DFT results

Al$_3$PAsSb (Imm2, #44) by r²SCAN (remark: doubtful) → electron effective mass m* 0.35 m_e
MnSb$_2$Se$_2$Te$_2$, ultrathin sheet by r²SCAN → electron effective mass m* 0.12 m_e
WZ InP, -3% biaxial strain in the (11-20) plane by PBE+D3 → electron effective mass m* 0.07 m_e [lab value: InP (P63mc): electron mass = 0.078 m_e (nanostructure, along c, magneto-photoluminescence up to 29 T)]
Li$_5$NbO$_5$ (C2/m, #12) by r²SCAN (remark: doubtful) → electron effective mass m* 1.01 m_e
MgTlH3 (Pm-3m) by DFT-LDA → electron effective mass m* 0.24 m_e
CaMgZnN$_2$ (P2/c, #13) by GGA-PBEsol → electron effective mass m* 0.17 m_e
MgSnS$_2$, ultrathin sheet, +1% uniaxial strain along a shortest lattice vector by r²SCAN (remark: doubtful) → electron effective mass m* 0.29 m_e
H2KLiTe2 (Pm) by GGA-PBE → electron effective mass m* 0.54 m_e
WMoSSe$_3$ (P3m1, #156), -1.5% biaxial strain in the (0001) plane by PBE+D3(BJ) → electron effective mass m* 0.53 m_e
GeSn$_3$S$_5$Se$_3$ (Pm, #6), +1.6% biaxial strain in the (001) plane, other dimensions held by PBE+D3(BJ) → electron effective mass m* 0.21 m_e
ZnHfO3 (Cm) by RPBE → electron effective mass m* 0.39 m_e
CsBaI$_3$ (Pm-3m, #221) by TPSS → electron effective mass m* 0.40 m_e
Pb2ZrTiO6 (P4mm), -3% biaxial strain in the (100) plane by rev-vdW-DF2 (remark: doubtful) → electron effective mass m* 0.40 m_e
CaBi$_2$SnO$_6$ (R-3, #148), +1.5% biaxial strain in the (0001) plane by SCAN (remark: doubtful) → electron effective mass m* 0.58 m_e
Al$_2$O$_3$ (R-3, #148), -1.5% biaxial strain in the (0001) plane by GGA-PBEsol → electron effective mass m* 0.39 m_e
Ba2ZrTiO6 (Fm-3m), -1.5% uniaxial strain along [110] by AM05 → electron effective mass m* 0.56 m_e
hexagonal La$_2$O$_2$S (P-3m1, #164), -2.4% uniaxial strain along [0001] by GGA-PBEsol → electron effective mass m* 0.93 m_e
SnSi5C6 (Cm), -2.4% biaxial strain in the (001) plane by GGA-PBEsol → electron effective mass m* 0.37 m_e
In$_5$GaP$_6$ (P3m1, #156), -1.5% uniaxial strain along [0001] by GGA-PBEsol → electron effective mass m* 0.08 m_e
Ge$_4$SSe$_7$ (C2, #5), +0.5% biaxial strain in the (010) plane by r2SCAN+D3(BJ) → electron effective mass m* 1.41 m_e
BaPbSn$_2$O$_6$ (P4/mmm, #123), +1.6% biaxial strain in the (001) plane by GGA-PBE → electron effective mass m* 0.19 m_e
GaAl$_6$P$_7$ (R3m, #160) by GGA-PBEsol → electron effective mass m* 0.33 m_e
SnPtS$_2$Se$_2$, ultrathin sheet by GGA-PBEsol → electron effective mass m* 0.48 m_e
Cs2LiSbI6 (#225) by DFT-LDA → electron effective mass m* 0.32 m_e
CsRbZrCl$_6$ (F-43m, #216), +1.6% uniaxial strain along [110] by GGA-PBE (remark: doubtful) → electron effective mass m* 2.53 m_e
Mg2CdZnO4 (P4mm) by PBE+D2 → electron effective mass m* 0.25 m_e
SrPbZr2O6 (I-42m), -1.5% biaxial strain in the (001) plane by mBJ → electron effective mass m* 0.84 m_e
h-BN (P6$_3$/mmc, #194), -1.5% uniaxial strain along [0001] by rev-vdW-DF2 → electron effective mass m* 0.50 m_e
In$_2$YAl$_3$N$_6$ (Cm, #8) by DFT-LDA → electron effective mass m* 0.23 m_e
ScNbO$_4$ (P-4m2, #115) by DFT-LDA (remark: doubtful) → electron effective mass m* 0.57 m_e
Sc$_4$Al$_3$N$_7$ (Immm, #71) by GGA-PBE (remark: doubtful) → electron effective mass m* 0.40 m_e
W$_4$SSe$_7$ (Pm, #6), +1% biaxial strain in the (001) plane by PBE+D3(BJ) (remark: doubtful) → electron effective mass m* 0.49 m_e